Simulation summary

HSE06+D3(BJ) predicts that hexagonal AsS2 [P6_3/mmc] (remark: doubtful: it relaxed to a cell whose proportions differ from the given one's by over 8%) has a cell volume per atom of 18.0 A^3/atom.

DFT (r2SCAN) gives Y2ZrIr3 [P4/mmm] (-1% biaxial strain in the (001) plane) (remark: doubtful) a D(E) averaged from about 0.2 eV below to about 0.2 eV above EF of 0.376 states/eV per atom and a strain energy per atom of 3.256 meV per atom.

hybrid DFT (HSE06) predicts that orthorhombic LiSb3O4Br2 [Amm2] (with the lattice vectors of LiSb3O4Cl2) has a theoretical Eg^dir of 3.506 eV, a modulus of rigidity (Hill average) of 35.24 GPa, a VRH-averaged elastic modulus E of 90.61 GPa, a Poisson's ratio (Voigt–Reuss–Hill average) of 0.285, an isotropic aggregate VP of 4.427 km/s and a polycrystalline transverse sound velocity of 2.426 km/s.

DFT (r2SCAN) gives monoclinic SrPb5Te6 [C2/m] (with the lattice vectors of SrCa5Te6) an effective mass of electrons of 0.17 m0.

DFT (LDA) predicts that orthorhombic Pb2SnS3 [Immm] (input structure: Imm2) has a Debye characteristic temperature from elastic data of 260.5 K.

optB86b-vdW gives Mo2NiAs [P21/m] a D(E) averaged from about 0.2 eV below to about 0.2 eV above EF of 0.572 states/eV per atom.

PBEsol+SOC gives hexagonal ZrPo [P6_3/mmc] an average vF of 1.661 10⁵ m/s.

DFT (LDA) gives cubic BeZn3Se4 [P-43m] an effective mass of electrons of 0.12 m0.

DFT-PBEsol predicts that orthorhombic La2OsRhSi4 [Amm2] has a D(E) averaged from about 0.2 eV below to about 0.2 eV above EF of 0.453 states/eV per atom.

optPBE-vdW predicts that rhombohedral Sn3Si2 [R-3m] has a cell volume per atom of 29.9 A^3/atom.

DFT-PBEsol predicts that CaScAgTe3 [Cmcm] has a ρ of 6.009 g/cm3, a mean nearest-neighbor separation of 2.836 Å, a lattice parameter along the a axis of 4.173 Å, a b of 14.01 Å, a unit-cell parameter c of 10.88 Å and an average of the 10 shortest interatomic distances from the Ca site of 3.385 Å.

hybrid DFT (HSE06) gives tetragonal Mg4In3Ge [P4/mmm] (remark: doubtful) a D(E) averaged from about 0.2 eV below to about 0.2 eV above EF of 0.317 states/eV per atom.

Measurements on Y2S3 (P21/m) find a volume of 23.57 Å³/atom (293 K, diffraction). DFT-PBEsol gives trigonal Y2S3 (yttrium sesquisulfide) [P-3m1] a cell volume per atom of 22.6 A^3/atom.

DFT (r2SCAN) gives monoclinic HfTiW2C3 [Cm] (with the lattice vectors of TiNbW2C3) a D(E) averaged from about 0.2 eV below to about 0.2 eV above EF of 0.326 states/eV per atom.

MACE-MPA-0 (machine-learned potential) gives tetragonal KCuBi2O2Se2 [P-4m2] an enthalpy of formation of -0.65 eV per atom.

PET-MAD-S 1.6 (machine-learned potential) predicts that rhombohedral BiSb (bismuth antimonide) [R3m] has an elastic stiffness constant C44 of 21.75 GPa, a Poisson's ratio (Voigt–Reuss–Hill average) of 0.235, an isotropic aggregate VP of 2.696 km/s, a polycrystalline transverse sound velocity of 1.587 km/s and a Debye characteristic temperature from elastic data of 161.1 K.

DFT (r2SCAN) predicts that Hf2CS MAX phase [P6_3/mmc] (biaxially strained by -1% in the (0001) plane) has a D(E) averaged from about 0.2 eV below to about 0.2 eV above EF of 0.166 states/eV per atom, a strain energy per atom of 3.438 meV per atom and an average in-plane normal stress (+ tensile, − compressive) of -3.752 GPa.

DFT-PBEsol predicts that orthorhombic MnRhAsO [Pmmn] (+−+− spin arrangement) has a D(E) averaged from about 0.4 eV below to about 0.4 eV above EF of 0.318 states/eV per atom, a maximum atom-resolved spin moment of 3.917 μ_B and an energy difference ΔE with respect to the FM-initialised solution of -122.7 meV per Mn atom.

DFT (r2SCAN) predicts that Mn4CoNi15 [P4/mmm] has a D(E) averaged from about 0.4 eV below to about 0.4 eV above EF of 0.695 states/eV per atom, a spin polarization near the Fermi level of -42.65 % and a maximum atom-resolved spin moment of 3.598 μ_B.

DFT-PBEsol gives monoclinic Ti2Rh2ZnGa [C2/m] a D(E) averaged from about 0.2 eV below to about 0.2 eV above EF of 0.602 states/eV per atom.

DFT-PBEsol predicts that In5N2Sb3 [Immm] (remark: doubtful: the cells may differ in a second way, such as a distortion that only some of them made, so their differences needn't come from the stated change) has a D(E) averaged from about 0.2 eV below to about 0.2 eV above EF of 0.276 states/eV per atom.

PET-OMAD-S (machine-learned potential) gives rhombohedral In3Al2P3As2 [R3m] a B0 of 66 GPa.

hybrid DFT (HSE06) predicts that Sr2LiAuO4 [P4/mmm] (remark: doubtful: two programs disagree under PBEsol) has an average of the 2 shortest interatomic distances from the Li site of 2.033 Å.

DFT (r2SCAN) gives orthorhombic Hf4ZrSnN8 [Amm2] (under uniaxial strain of -1.2% in the [010] direction) a lattice parameter along the a axis of 10.54 Å, a b of 3.063 Å, a unit-cell parameter c of 10.33 Å, a ρ of 10.31 g/cm3, a mean nearest-neighbor separation of 2.144 Å and a shortest Sn–neighbor distance in the first coordination shell of 2.142 Å.

DFT-PBEsol predicts that tetragonal BaLuMn2O6 [P4/mmm] has a theoretical energy band gap of 0.00 eV.

DFT (r2SCAN) predicts that triclinic Ir8Te5S7 [P1] (biaxially strained by -2.4% in the (001) plane) has a distance from Te to its farthest first-shell neighbor of 2.676 Å and a (001) out-of-plane strain of 1.625 %.

LAK predicts that CaTiGe2O7 [C2] (+1% biaxial strain in the (001) plane) has a theoretical Eg^dir of 3.743 eV.

DFT (LDA) gives hexagonal PuOs2 [P6_3/mmc] an enthalpy of formation of -0.13 eV per atom.

DFT (r2SCAN) gives tetragonal FeCo15Ni4 [P4/mmm] a lattice parameter along the a axis of 3.480 Å, a unit-cell parameter c of 17.82 Å, a ρ of 9.039 g/cm3, a mean nearest-neighbor separation of 2.457 Å, a shortest Fe–neighbor distance in the first coordination shell of 2.461 Å and a distance from Fe to its farthest first-shell neighbor of 2.561 Å.

SCAN gives trigonal Au4In3Sn2Sb [P3m1] (remark: doubtful: it includes the strain energy of another functional's geometry) an enthalpy of formation of -0.27 eV per atom.

DFT (r2SCAN) predicts that Zn3Cd2S2Te3 [Cm] has a lattice parameter along the a axis of 22.06 Å, a b of 4.235 Å, a unit-cell parameter c of 6.010 Å, a ρ of 5.327 g/cm3, a mean nearest-neighbor separation of 2.509 Å and a conventional unit cell angle β of 105.6 °.

mBEEF gives Zr2MnZn [P4/mmm] (at 2.5 GPa) a D(E) averaged from about 0.2 eV below to about 0.2 eV above EF of 0.714 states/eV per atom and an average vF of 3.624 10⁵ m/s.